Simulation summary

## TiSi (titanium monosilicide) [#123]
PET-MAD-S 1.6 (machine-learned potential) results
cell volume per atom: 14.4 A^3/atom

## InGaO3 [#161], biaxially strained by +1.5% in the (0001) plane
PET-MAD-S 1.6 (machine-learned potential) results
cell volume per atom: 11.2 A^3/atom
experimental value: unstrained InGaO3 (P63/mmc): volume 11.42 Å³/atom (diffraction)

## FePTe [P21/c]
r2SCAN meta-GGA results
cell volume per atom: 16.6 A^3/atom

## ZnAsSe2S [#2]
HSE06+D3(BJ) results
cell volume per atom: 21.6 A^3/atom

## KIrS2 [#166]
r2SCAN meta-GGA results
cell volume per atom: 20.0 A^3/atom

## NiCoO2 [#166]
DFT-LDA results
cell volume per atom: 9.1 A^3/atom

## BaAg2Br8 [#97]
DFT (PBEsol) results
cell volume per atom: 31.1 A^3/atom

## HfZrMn2Fe2P4 [C222]
AM05 results
cell volume per atom: 12.6 A^3/atom